Lu(HSeO3)(SeO3)·2H2O (P212121): calculated and measured properties

Volume. Calculations give 10.87 Å³/atom with r²SCAN+rVV10. Experiment gives 11.24 Å³/atom (293 K, diffraction).